DFT results

crystal & symmetry & experiment & theory & net magnetic moment μ [μB/atom] \\
\hline
BaPd$_2$Ge$_2$ & I4/mmm & - & r2SCAN & 0.00 \\
KCoO2 & I-42d & - & r2SCAN+U & 0.00 \\
NaHgF$_3$ & Pnma & - & r2SCAN & 0.00 \\
glaserite-type Na$_2$BaMg(PO$_4$)$_2$ & P$\bar{3}$m1 & - & r2SCAN & 0.00 \\
UO$_2$F$_2$ & R$\bar{3}$m & - & HSE06+D3 & 0.00 \\
ZrTa$_2$B$_6$ & P6/mmm & - & r2SCAN & 0.00 \\
ZrSnO$_4$ & P2/c & - & r2SCAN & 0.00 \\
Fe$_3$GeTe$_2$ & P6$_3$/mmc & saturation moment per atom 0.7391 μB (2 K, vibrating-sample magnetometry) & r2SCAN+rVV10 & 1.16 \\